According to DFT (LDA), rhombohedral Ti8C5 (R-3m, #166) has a DOS near E_F (about ±0.4 eV) of 0.513 states/eV per atom.

Measurements on unstrained NaVO2 (C2/m) find an ordered moment of 0.98 μB (powder, for V). According to DFT-PBEsol, monoclinic NaVO2 (C2/m, #12) (+0.8% biaxial strain parallel to (100)) has a DOS near E_F (about ±0.4 eV) of 0.561 states/eV per atom, a largest on-site spin moment of 1.478 μ_B, an energy difference ΔE with respect to the unstrained lattice of 0.867 meV atom⁻¹ and a mean in-plane stress σ_∥ (positive = tensile) of 1.993 GPa.

According to DFT-PBE, orthorhombic IrRh (Pmmm, #47) has a DOS near E_F (about ±0.4 eV) of 1.205 states/eV per atom.

At the PW91 level, rhombohedral Pd4Se3S5 (R3, #146) (-1.6% biaxial strain parallel to (0001)) shows a DOS near E_F (about ±0.4 eV) of 0.578 states/eV per atom.

At the LAK level, monoclinic HfTa2C3 (P2/m, #10) shows a DOS near E_F (about ±0.4 eV) of 0.258 states/eV per atom.

At the DFT (LDA) level, monoclinic W3MoGeSi7 (Cm, #8) shows a DOS near E_F (about ±0.4 eV) of 0.146 states/eV per atom.

According to DFT-PBE, orthorhombic HfTi2VO8 (Cmmm, #65) ((010) plane strained biaxially by +1.6%, remaining dimensions unchanged) (remark: doubtful: the average over energy may be far from the value at the Fermi level itself, and can even change the other way) has a DOS near E_F (about ±0.4 eV) of 0.269 states/eV per atom and a spin polarisation near the Fermi level of 95.14 %.

According to PBE+D3(BJ), Ag6MgO4 (P63mc) (remark: doubtful) has a DOS near E_F (about ±0.4 eV) of 0.191 states/eV per atom.

At the LAK level, cubic CsRbW4O12 (F-43m, #216) shows a DOS near E_F (about ±0.4 eV) of 0.499 states/eV per atom.

At the DFT-PBE level, hexagonal CaZn2 (P6/mmm, #191) shows a DOS near E_F (about ±0.4 eV) of 0.619 states/eV per atom.

According to DFT-PBEsol, orthorhombic titanium monoboride (TiB) (Pnma, #62) has a DOS near E_F (about ±0.4 eV) of 0.531 states/eV per atom.

At the DFT (LDA) level, orthorhombic NbW3S8 (Imm2, #44) ((010) plane strained biaxially by -3%, remaining dimensions unchanged) shows a DOS near E_F (about ±0.4 eV) of 0.283 states/eV per atom.

At the DFT-PBE level, hexagonal Ti3C2Ge (P6_3/mmc, #194) ((0001) plane strained biaxially by +2.4%, remaining dimensions unchanged) shows a DOS near E_F (about ±0.4 eV) of 0.337 states/eV per atom, an energy difference ΔE with respect to the unstrained lattice of 18.45 meV atom⁻¹ and a mean in-plane stress σ_∥ (positive = tensile) of 9.588 GPa.

According to DFT (LDA), hexagonal Ge3C2Si (P6_3/mmc, #194) has a DOS near E_F (about ±0.4 eV) of 0.274 states/eV per atom.

According to DFT-PBE, monoclinic HfMo2N3 (C2/m, #12) (uniaxial strain ε = -1.6% along [010]) has a DOS near E_F (about ±0.4 eV) of 0.371 states/eV per atom, an energy difference ΔE with respect to the unstrained lattice of 3.517 meV atom⁻¹ and a longitudinal stress in uniaxial tension (+) or compression (−) of -6.175 GPa.

At the DFT (r2SCAN) level, tetragonal CoGa3 (P4_2/mnm, #136) (uniaxial strain ε = -1.5% along [001]) (remark: doubtful: the average over energy may be far from the value at the Fermi level itself, and can even change the other way) shows a DOS near E_F (about ±0.4 eV) of 0.298 states/eV per atom.

According to DFT-PBE, orthorhombic PbRuO3 (Imma, #74) has a DOS near E_F (about ±0.4 eV) of 0.626 states/eV per atom, a spin polarisation near the Fermi level of -19.87 % and a largest on-site spin moment of 0.847 μ_B.

According to DFT-PBE, RhCoCuNi (C2) has a DOS near E_F (about ±0.4 eV) of 1.286 states/eV per atom, a spin polarisation near the Fermi level of -48.80 %, a largest on-site spin moment of 1.916 μ_B and a total energy minus that of the Pmm2 configuration in which 50% of pairs are unlike of -17.41 meV atom⁻¹.

At the DFT-PBE level, P2TaNbO8 (I-4m2) (on the lattice of B2TaNbO8) shows a DOS near E_F (about ±0.4 eV) of 0.368 states/eV per atom.

At the DFT (LDA) level, orthorhombic triiron carbide (Fe3C) (Pnma, #62) (remark: doubtful) shows a DOS near E_F (about ±0.4 eV) of 1.156 states/eV per atom and a largest on-site spin moment of 1.445 μ_B.

According to DFT (r2SCAN), monoclinic Mo2Pt4NiSi5 (Pm, #6) has a DOS near E_F (about ±0.4 eV) of 0.434 states/eV per atom.

At the PW91 level, body-centered tetragonal indium metal shows a DOS near E_F (about ±0.4 eV) of 0.485 states/eV per atom.

At the DFT-PBE level, trigonal RuNi7Si4 (P-3m1, #164) (remark: doubtful: the average over energy may be far from the value at the Fermi level itself, and can even change the other way) shows a DOS near E_F (about ±0.4 eV) of 0.547 states/eV per atom.

According to MS2, orthorhombic Cr3SnO8 (Pmmm, #47) has a DOS near E_F (about ±0.4 eV) of 0.257 states/eV per atom, a spin polarisation near the Fermi level of 99.96 % and a largest on-site spin moment of 2.271 μ_B.

According to revTPSS, VSi5C6 (P-4m2) (at 2.5 GPa) has a DOS near E_F (about ±0.4 eV) of 0.174 states/eV per atom.

According to DFT-PBE, monoclinic TiMo2SnS8 (C2/m, #12) has a DOS near E_F (about ±0.4 eV) of 0.495 states/eV per atom.

At the AM05 level, hexagonal Ta3AlC2 (P6_3/mmc, #194) shows a DOS near E_F (about ±0.4 eV) of 0.191 states/eV per atom.

According to DFT-PBE, hexagonal Hf5ZrN6 (P-6m2, #187) has a DOS near E_F (about ±0.4 eV) of 0.248 states/eV per atom.

According to GFN1-xTB (tight binding), orthorhombic TaWMo2S8 (Imm2, #44) (+2.4% biaxial strain parallel to (010)) has a DOS near E_F (about ±0.4 eV) of 0.298 states/eV per atom.

At the DFT (r2SCAN) level, orthorhombic Mo7CrN8 (Pmm2, #25) (+2.4% biaxial strain parallel to (001)) shows a DOS near E_F (about ±0.4 eV) of 0.463 states/eV per atom.

According to DFT-PBE, monoclinic NbCr2RuCN (Pm, #6) (+1% biaxial strain parallel to (001)) has a DOS near E_F (about ±0.4 eV) of 0.699 states/eV per atom, an energy difference ΔE with respect to the unstrained lattice of 2.851 meV atom⁻¹ and a mean in-plane stress σ_∥ (positive = tensile) of 4.002 GPa.

At the WC level, NaW2O4 (Fd-3m) (remark: doubtful: the cells may be in different spin or electronic states, so their differences needn't come from the stated change) shows a DOS near E_F (about ±0.4 eV) of 0.680 states/eV per atom.